According to hybrid DFT (HSE06), F substituting for Cl (14-fold site) in YH6Cu3O6Cl3 (P-3m1) (1 in 6) (remark: not the ground state; doubtful) has a theoretical maximum bandgap in the neighbourhood of the Fermi energy of 3.718 eV. At the hybrid DFT (HSE06) level, substitutional iodine on the selenium site (ISe) in SrGa2Se2Te2 (Cccm, orthorhombic) (1/8 substitution) shows a theoretical maximum bandgap in the neighbourhood of the Fermi energy of 1.637 eV and a theoretical energy gap between occupied and unoccupied states of 0.000 eV. According to r2SCAN50, In6GaPAs6 (Imm2, orthorhombic) has a theoretical maximum bandgap in the neighbourhood of the Fermi energy of 2.568 eV and a theoretical energy gap between occupied and unoccupied states of 2.568 eV. At the DFT (r2SCAN) level, RbPb2Br5 (Fmmm, orthorhombic) shows a theoretical maximum bandgap in the neighbourhood of the Fermi energy of 3.406 eV and a theoretical energy gap between occupied and unoccupied states of 3.406 eV. In experiments on RbPb2Br5 (I4/mcm), the optical gap is 3.47 eV (polarized optical absorption edge). At the DFT (PBEsol) level, CuGaBr4 (I-4) shows a theoretical maximum bandgap in the neighbourhood of the Fermi energy of 1.758 eV and a theoretical energy gap between occupied and unoccupied states of 1.758 eV. According to hybrid DFT (HSE06), NaAlSe2 (I-42d, tetragonal) has a theoretical maximum bandgap in the neighbourhood of the Fermi energy of 3.698 eV and a theoretical energy gap between occupied and unoccupied states of 3.698 eV. At the hybrid DFT (HSE06) level, chalcostibite CuSbS2 shows a theoretical maximum bandgap in the neighbourhood of the Fermi energy of 1.693 eV and a theoretical energy gap between occupied and unoccupied states of 1.693 eV. As measured, it has a band gap of 1.5 eV (direct, p-type). At the LAK level, substitutional rhodium on the aluminum site (RhAl) in WAlO4 (C2/m, monoclinic) (1/6 substitution) shows a theoretical maximum bandgap in the neighbourhood of the Fermi energy of 1.214 eV and a theoretical energy gap between occupied and unoccupied states of 1.214 eV. According to hybrid DFT (HSE06), Hg substituting for Zn in Cs3ZnH5 (I4/mcm) (1 in 4) has a theoretical maximum bandgap in the neighbourhood of the Fermi energy of 3.730 eV and a theoretical energy gap between occupied and unoccupied states of 3.730 eV. According to hybrid DFT (HSE06), a neutral vacancy on the tellurium sublattice (VTe) (site 1 of 3) in Mg4Zn4S5Te3 (P3m1, trigonal) (supercell size: 64 atoms) has a theoretical maximum bandgap in the neighbourhood of the Fermi energy of 1.001 eV and a theoretical energy gap between occupied and unoccupied states of 1.001 eV. At the DFT (r2SCAN) level, substitutional iridium on the indium site (IrIn) in thortveitite-type In2Ge2O7 (1/6 substitution) shows a theoretical maximum bandgap in the neighbourhood of the Fermi energy of 1.960 eV and a theoretical energy gap between occupied and unoccupied states of 0.706 eV. Experimentally, undoped In2Ge2O7 (C2/m) has a band gap of 4.43 eV. At the hybrid DFT (HSE06) level, substitutional zinc on the indium site (ZnIn) in Cu2InAlO4 (Imm2, orthorhombic) (1/4 substitution) (remark: doubtful: the run may have ended in a false, metastable or unconverged electronic or spin state) shows a theoretical maximum bandgap in the neighbourhood of the Fermi energy of 1.706 eV, a theoretical energy gap between occupied and unoccupied states of 0.000 eV and a highest spin magnetic moment among all atomic sites of 0.289 μB. At the ωB97X level, Sn2Ge2S3Se5 (P3m1) shows a theoretical maximum bandgap in the neighbourhood of the Fermi energy of 5.139 eV and a theoretical energy gap between occupied and unoccupied states of 5.139 eV. According to vdW-DF-cx, a neutral vacancy on the zinc sublattice (VZn) (site 2 of 4) in Zn7SSe6 (Imm2, orthorhombic) (supercell size: 28 atoms) has a theoretical maximum bandgap in the neighbourhood of the Fermi energy of 1.232 eV and a theoretical energy gap between occupied and unoccupied states of 0.000 eV. At the TASK level, substitutional iridium on the tantalum site (IrTa) (site 1 of 2) in triclinic BiTaO4 (1/4 substitution) shows a theoretical maximum bandgap in the neighbourhood of the Fermi energy of 1.538 eV and a theoretical energy gap between occupied and unoccupied states of 0.475 eV. When undoped BiTaO4 (P-1) is measured, the band gap is 3.06 eV (powder, UV-vis diffuse reflectance). At the DFT (r2SCAN) level, a neutral Hg-on-Zn antisite (site 2 of 5) in Hg3Zn5S8 (Pm) (32-atom cell) shows a theoretical maximum bandgap in the neighbourhood of the Fermi energy of 1.096 eV and a theoretical energy gap between occupied and unoccupied states of 1.096 eV. According to vdW-DF-C09, Si substituting for V in HfV2WO10 (P4) (1 in 4) (remark: doubtful: the run may have ended in a false, metastable or unconverged electronic or spin state) has a theoretical maximum bandgap in the neighbourhood of the Fermi energy of 1.772 eV and a theoretical energy gap between occupied and unoccupied states of 0.000 eV. According to DSH, substitutional selenium on the beryllium site (SeBe) in β-BeO (6.25% Se-doped) has a theoretical maximum bandgap in the neighbourhood of the Fermi energy of 4.990 eV and a theoretical energy gap between occupied and unoccupied states of 4.990 eV. In experiments on undoped BeO (P63mc), the band gap is 10.6 eV. At the MS2 level, 4H-SiC (P63mc) shows a theoretical maximum bandgap in the neighbourhood of the Fermi energy of 2.549 eV and a theoretical energy gap between occupied and unoccupied states of 2.549 eV. Experimentally, SiC (P63mc) has a band gap of 3.26 eV (4H, 300 K). At the hybrid DFT (HSE06) level, InGeI3 (Cmcm, orthorhombic) shows a theoretical maximum bandgap in the neighbourhood of the Fermi energy of 2.268 eV and a theoretical energy gap between occupied and unoccupied states of 2.268 eV. At the DFT (r2SCAN) level, a neutral arsenic-on-gallium antisite defect (AsGa) (next to 1 As and 3 P) in Ga3Al5P4As4 (R3m, rhombohedral) (supercell size: 48 atoms) shows a theoretical maximum bandgap in the neighbourhood of the Fermi energy of 0.576 eV and a theoretical energy gap between occupied and unoccupied states of 0.576 eV. According to hybrid DFT (HSE06), O substituting for N (site 5 of 6) in ScIn4GaN6 (Cm) (1 in 18) has a theoretical maximum bandgap in the neighbourhood of the Fermi energy of 1.316 eV and a theoretical energy gap between occupied and unoccupied states of 0.000 eV. According to DFT (r2SCAN), substitutional selenium on the zinc site (SeZn) in Zn2SiO4 phase II (1/12 substitution) has a theoretical maximum bandgap in the neighbourhood of the Fermi energy of 2.020 eV and a theoretical energy gap between occupied and unoccupied states of 2.020 eV. Experiment gives undoped Zn2SiO4 (willemite, R-3) a band gap of 5.4 eV. According to hybrid DFT (HSE06), substitutional oxygen on the nitrogen site (ON) (site 3 of 4) in ordered Sc0.875Al0.125N (P2/m, monoclinic) (1/16 substitution) has a theoretical maximum bandgap in the neighbourhood of the Fermi energy of 1.097 eV and a theoretical energy gap between occupied and unoccupied states of 0.000 eV.